Crystal & Space group & System & Functional & Remark & Result & lab value \\
\hline
Ge6 Nb2 Ta1 & C222, no. 21 & - & DFT-PBE & - & D(E) averaged from about 0.4 eV below to about 0.4 eV above EF 0.358 states/eV per atom; arithmetic mean of the Voigt and Reuss shear moduli 107.0 GPa; VRH-averaged elastic modulus E 257.9 GPa; largest normal-mode wavenumber at the simulation cell's Brillouin-zone center 254.3 cm^-1; excess enthalpy over a mechanical mixture of P6222 TaGe2 and P6222 NbGe2 -1.129 meV per atom & - \\
Ga1 O3 Sc1 & R3c, no. 161 & - & DFT-HSE06 & doubtful: it includes the strain energy of another functional's geometry & excess enthalpy over a mechanical mixture of R-3c Sc2O3 and R-3c Ga2O3 22.63 meV per atom & - \\
tetragonal YOCl & P4/nmm & (100) surface, 5.9 Å film & DFT-PBE & - & surface energy γ 0.76 J/m² & - \\
ordered ZnS0.5Te0.5 & R3m, no. 160 & Bi(Te), site fraction 1/7 & DFT-PBEsol & - & cell parameter a 4.021 angstrom; unit cell dimension c 20.08 angstrom; average of the 4 shortest interatomic distances from the doping site 2.596 angstrom; change in cell volume per atom 0.224 % & - \\
Li16 N8 Nb2 O1 & R-3, no. 148 & - & DFT-PBEsol & doubtful: it includes the strain energy of another functional's geometry & ΔHf -1.08 eV atom⁻¹ & - \\
GaAl3PAs3 & Cm & (010) surface, 10.0 Å film & WC & - & surface energy γ 0.82 J/m² & - \\
diamond-cubic Ge & Fd-3m & - & DFT (LDA) & - & arithmetic mean of the Voigt and Reuss shear moduli 55.90 GPa; VRH-averaged elastic modulus E 133.8 GPa; c11 129.4 GPa; c12 45.57 GPa; c44 67.81 GPa; Poisson's ratio (Hill) 0.197 & shear modulus = 54.5 GPa (isotropic aggregate from single-crystal elastic constants), Young's modulus = 129 GPa, C11 = 128.5 GPa (cubic, 298 K), C12 = 49.23 GPa, C44 = 67 GPa (cubic, single crystal, 298 K, adiabatic), Poisson's ratio = 0.278 (diamond cubic, 125 to 375 K) \\
Ag1 Mg1 Y1 & P-62m, no. 189 & - & DFT-r2SCAN & - & D(E) averaged from about 0.2 eV below to about 0.2 eV above EF 0.809 states/eV per atom & - \\
Au1 Pd1 Sn8 & C222, no. 21 & (0 1 0)-oriented surface, 5.8 Å thick layer & DFT-r2SCAN & doubtful: it includes the strain energy of another functional's geometry & surface energy γ 0.34 J/m² & - \\
Fe2Co3Cu3 & P4mm & - & DFT-PBEsol & - & ΔHf 0.09 eV atom⁻¹ & - \\
Li1 N3 Na2 O6 & Imm2, no. 44 & (0 1 0)-oriented surface, 10.3 Å thick layer & DFT-PBEsol & - & avg. NN distance rNN 1.520 angstrom; geometric slab thickness excluding atomic radii 8.533 angstrom; smallest interatomic separation 1.261 angstrom & - \\
Mo3 Nb2 & I4/mmm, no. 139 & (1 1 0)-oriented surface, 9.0 Å thick layer & rev-vdW-DF2 & - & D(E) averaged from about 0.2 eV below to about 0.2 eV above EF 0.811 states/eV per atom & - \\
CuMgS2 & C2/m & (100) surface, 6.7 Å film & DFT-PBEsol & - & D(E) averaged from about 0.2 eV below to about 0.2 eV above EF 0.519 states/eV per atom & - \\
BaSr2TiSn2O9 & P-3m1 & - & DFT-PBE & - & V/N 13.6 A^3/atom & - \\
Al1 Br2 N2 Nb1 & Pm, no. 6 & - & PET-OMAD-S+D3(BJ) (machine-learned potential) & - & V/N 16.2 A^3/atom & - \\
ordered In0.2Ga0.8As & Cm, no. 8 & neutral Va(As) (site 2 of 5), 30-site supercell & DFT-PBE & doubtful: the moment doesn't fit the electron count, so bands are partly filled on this k-mesh & total spin moment per cell 0.778 μB; largest local spin magnetic moment μ_spin 0.052 μB & - \\
Mo1 Ta1 W2 & Ama2, no. 40 & - & DFT-r2SCAN & - & V/N 16.7 A^3/atom & - \\
Si3C5 & P-43m & - & DFT-PBEsol & - & cell parameter a 4.178 angstrom & - \\
Ag2 Na1 & Fd-3m, no. 227 & neutral Va(Ag), 24-site supercell & DFT-PBE & - & mean radial shift ⟨Δr⟩ of the defect's first neighbours (negative if inward) -0.012 angstrom; maximum host-atom displacement 0.022 angstrom & - \\
TiO2 & Pnma & (001) surface, 13.5 Å film & WC & - & ionization potential (IP) 6.43 eV & TiO2 (P42/mnm): ionisation energy = 7.36 eV (single crystal, (001) face, photoelectron spectroscopy) \\
ordered Ga0.5Al0.5 & Cmmm, no. 65 & (1 0 0)-oriented surface, 10.1 Å thick layer & DFT-PBEsol & - & surface energy γ 0.82 J/m² & - \\
potassium triselenide (K2Se3) & Cmc2_1, no. 36 & (1 1 0)-oriented surface, 17.9 Å thick layer & WC & - & ionization potential (IP) 4.27 eV & - \\
Bi1 I4 Li1 & Imma, no. 74 & (1 1 0)-oriented surface, 12.5 Å thick layer & PBE+D3(BJ) & doubtful: it includes the strain energy of another functional's geometry & surface energy γ 0.21 J/m² & - \\
ordered PtGe0.5Si0.5 & Pmc2_1, no. 26 & - & DFT-PBEsol & - & D(E) averaged from about 0.2 eV below to about 0.2 eV above EF 0.244 states/eV per atom & - \\
hcp copper & - & (0001)-oriented surface, 8.4 Å thick layer & vdW-DF-cx & - & D(E) averaged from about 0.2 eV below to about 0.2 eV above EF 0.365 states/eV per atom & - \\
Hf4 Sn1 Zn1 & C2/m, no. 12 & (0 1 0)-oriented surface, 5.4 Å thick layer & DFT (LDA) & - & work function Φ 3.55 eV & - \\
Nb1 O8 Sc2 Ta1 & Cm, no. 8 & - & rSCAN & doubtful: it includes the strain energy of another functional's geometry & excess enthalpy over a mechanical mixture of Cmc21 ScTaO4 and Cmc21 ScNbO4 0.679 meV per atom & - \\
InGa6As2Sb5 & R3m & neutral As interstitial, 42-atom cell & DFT-r2SCAN & - & D(E) averaged from about 0.4 eV below to about 0.4 eV above EF 0.101 states/eV per atom & - \\
MnCoNi2B2 & Fmm2 & - & MACE-MPA-0 (machine-learned potential) & - & arithmetic mean of the Voigt and Reuss shear moduli 106.5 GPa; VRH-averaged elastic modulus E 270.6 GPa; Poisson's ratio (Hill) 0.270; longitudinal acoustic velocity (polycrystalline average) 6.533 km/s; polycrystalline shear wave velocity 3.666 km/s; elastic-constant Debye temperature TD 587.6 K & - \\
tetragonal silver niobate & - & - & DFT-PBE & doubtful: it includes the strain energy of another functional's geometry & ΔHf -1.80 eV atom⁻¹ & - \\
Cd1 Hg1 S1 Se1 & R3m, no. 160 & - & RPBE & - & computed E_gap (HOMO-LUMO) 0.030 eV & - \\
In2TeSe & Cm & - & PET-MAD-S 1.6+D3(BJ) (machine-learned potential) & - & V/N 32.4 A^3/atom & - \\